Calculated properties

antifluorite K₂Te | DFT-HSE06 | calculated minimum vertical gap between the valence and conduction bands: 2.97 eV
full-Heusler GaHfPd₂ | r2SCAN+D3 | magnetization M: 0.00 μ_B/atom
RhSi in P2₁/c | LAK | formation enthalpy: -0.73 eV per atom [experiment: RhSi (P213): formation enthalpy -122.17 kJ/mol]
1T-TiS₂ | BLYP (remark: it relaxed far from the starting structure) | V/N: 40.5 Å³ per atom [experiment: volume 19.14 Å³/atom (diffraction)]
Ni₂TmB₂C in I4/mmm | MS2 | longitudinal velocity of sound: 6.10 km s⁻¹ | transverse speed of sound: 3.17 km s⁻¹ | Debye temperature (Θ_D): 477 K [experiment: Ni2TmB2C (phase not stated): Debye temperature 320 K (1.5 to 400 K, calorimetric, specific heat)]
Eu₃S₄ in I4̄3d | r2SCAN0 | spin moment of europium: 6.41 μ_B
LiCa3OsO6 in R-3c | revPBE+D3 | unit cell dimension a: 9.236 Å | unit-cell parameter c: 10.698 Å [experiment: a = 9.274, c = 10.78 Å (290 K, diffraction)]
AgCs₂SbCl₆ double perovskite in Fm3̄m | optB88-vdW | unit cell dimension a: 10.697 Å [experiment: a = 10.664 Å (single crystal, 213 K, single-crystal X-ray diffraction)]
MgCaSiO₄ olivine | DFT-PBEsol | bulk modulus: 107 GPa [experiment: bulk modulus 113 GPa (olivine, single crystal, 300 K, isothermal, K' fixed at 4, natural sample with minor Fe, high-pressure X-ray diffraction)]
half-Heusler NiYSb, on the r2SCAN structure | r2SCAN0 | calculated minimum vertical gap between the valence and conduction bands: 2.12 eV
B2 CoHf in Pm3̄m | r2SCAN+D4 | formation enthalpy: -0.40 eV per atom [experiment: formation enthalpy -85.7 kJ/mol, or -0.444 eV per atom (by direct synthesis calorimetry)]
MnBr2 in P-3m1 | LAK | V/N: 28.0 Å³ per atom
marcasite CrSb₂ | BLYP (remark: in its own antiferromagnetic order) | magnetization M: 0.00 μ_B/atom [experiment: CrSb2 (I4/mcm): saturation moment per atom 0.4 μB (saturation moment)]
orthorhombic FeGdO₃ | B3LYP | unit cell dimension a: 5.665 Å | cell length b: 7.738 Å | unit-cell parameter c: 5.389 Å [experiment: a = 5.598, b = 7.671, c = 5.352 Å (295 K, powder XRD, on the paper's own axes)]
cubic BaF2 in Fm-3m | rev-vdW-DF2 | second-order elastic constant C33: 91.1 GPa | second-order elastic constant C44: 24.6 GPa | second-order elastic constant C66: 24.6 GPa [experiment: C44 25.7 GPa (at 298 K, by ultrasonic pulse superposition, on a single crystal)]
zircon VErO₄ | DFT-PBEsol | isotropic shear modulus: 54.6 GPa | effective isotropic Young modulus Y: 146 GPa | orientation-averaged Poisson's ratio: 0.335 | second-order elastic constant C11: 267 GPa | second-order elastic constant C12: 55.2 GPa | second-order elastic constant C13: 91.8 GPa [experiment: C11 256.6 GPa (Brillouin scattering), C12 53 GPa (Brillouin scattering), C13 79 GPa (Brillouin scattering)]
wurtz-stannite GaCd₂AgS₄ | AM05 | V/N: 23.0 Å³ per atom [experiment: volume 23.30 Å³/atom (293 K, diffraction)]
red bronze Mo₃KO₉ | DFT-HSE06 | magnetization M: 0.00 μ_B/atom
MoVO₅ in P4/n | optB86b-vdW | unit cell dimension a: 6.587 Å | unit-cell parameter c: 4.307 Å [experiment: a = 6.608 Å]
zircon-type VGdO₄ | DFT (LDA) | calculated VBM–CBM gap: 2.97 eV
GaTb₄SbS₉ in Aea2, on the r2SCAN structure | HISS (remark: 4f levels left out) | calculated VBM–CBM gap: 3.54 eV [experiment: band gap 2.44 eV (orthorhombic)]
rutile-type NiF₂ | DFT-PBE | longitudinal velocity of sound: 5.90 km s⁻¹ | transverse speed of sound: 2.95 km s⁻¹ | Debye temperature (Θ_D): 427 K [experiment: longitudinal speed of sound 6.147 km/s (rutile, 300 K, isotropic Hill average from single-crystal elastic constants, ultrasonic pulse), transverse speed of sound 3.088 km/s (rutile, 300 K, isotropic Hill average from single-crystal elastic constants, ultrasonic pulse), Debye temperature 461.9 K (rutile, 300 K, from elastic constants, from Hill average sound velocities at room temperature, ultrasonic pulse)]
EuLi₂GeS₄ in I4̄2m | vdW-DF2 | spin moment of europium: 6.81 μ_B
C40 NbSi₂ | B3LYP | magnetization M: 0.00 μ_B/atom
V₂GeC MAX phase | AM05 | isotropic shear modulus: 113 GPa | effective isotropic Young modulus Y: 286 GPa | orientation-averaged Poisson's ratio: 0.261 | second-order elastic constant C11: 319 GPa | second-order elastic constant C12: 129 GPa | second-order elastic constant C13: 147 GPa
X2-Y2SiO5 in C2/c | HSEsol | calculated VBM–CBM gap: 6.46 eV [experiment: optical gap 6.69 eV (8 K)]
rutile SnO₂ | DFT-HSE06 | formation enthalpy: -1.69 eV per atom [experiment: formation enthalpy -2.0063 eV/atom (cassiterite, 298 K)]
OsO2 in P42/mnm | DFT-HSE06 | formation enthalpy: -0.92 eV per atom [experiment: formation enthalpy -70.4 kcal/mol, or -1.02 eV/atom (298 K)]
rutile (TiO₂) | DFT-r2SCAN | optical permittivity ε_opt: 6.98 [experiment: electronic permittivity 7 (rutile)]
alpha-La₂S₃ | LAK | formation enthalpy: -2.50 eV per atom [experiment: formation enthalpy -1287 kJ/mol (orthorhombic)]
rock-salt YbP | PBE+D3 | formation enthalpy: -1.27 eV per atom
alpha-Sr | AM05 | magnetization M: 0.00 μ_B/atom